DFT results

PET-OMat-S (machine-learned potential) run on Zn₅RuSc in P4/mmm, in the ScRuAl₅ lattice finished: shear modulus (VRH average) = 34.03 GPa, E_VRH = 89.24 GPa, C11 = 117.0 GPa, C12 = 40.74 GPa, C13 = 72.45 GPa, C33 = 111.3 GPa
OFR2 run on CoFe₃Si₄ in R3 finished: D(E) averaged from about 0.2 eV below to about 0.2 eV above EF = 0.718 states/eV per atom, spin polarization near the Fermi level = -17.64 %, maximum site-projected spin moment = 0.817 μB
DFT-PBEsol run on Zn₂TlRbSb₂ in P-3m1 (remark: doubtful: the gap is so narrow that the bands may be inverted) finished: electron effective mass m* = 0.04 m0
PET-OMAD-S (machine-learned potential) run on V₂B in I4/mcm finished: shear modulus (VRH average) = 156.0 GPa, E_VRH = 378.6 GPa, C11 = 421.2 GPa, C12 = 82.14 GPa, C13 = 157.0 GPa, C33 = 347.3 GPa
EAM (force field) run on Ag₅Ni in Cmmm finished: K0 = 114 GPa
HSE06+D3 run on GaS in R-3m, +1% equibiaxial strain in (10-10) finished: calculated smallest valence-to-conduction band gap at the same k-point = 2.682 eV, harmonic mean of the directional hole effective masses = 0.557 m0, E_strained − E_unstrained = 1.050 meV atom⁻¹, mean in-plane stress (negative in compression) = 0.962 GPa; vs observed: GaS (3-layer polytype, R-3m): band gap = 2.55 eV (film, room-temperature photoluminescence)
DFT-r2SCAN run on Mo₃Mg₂O₈ in C2/m (remark: doubtful: two programs disagree under PBEsol) finished: length of lattice vector a = 11.00 Å, unit cell dimension c = 4.830 Å, angle β between the conventional lattice vectors a and c = 108.9 deg
DFT-PBEsol run on WAs in Cmcm finished: K0 = 217 GPa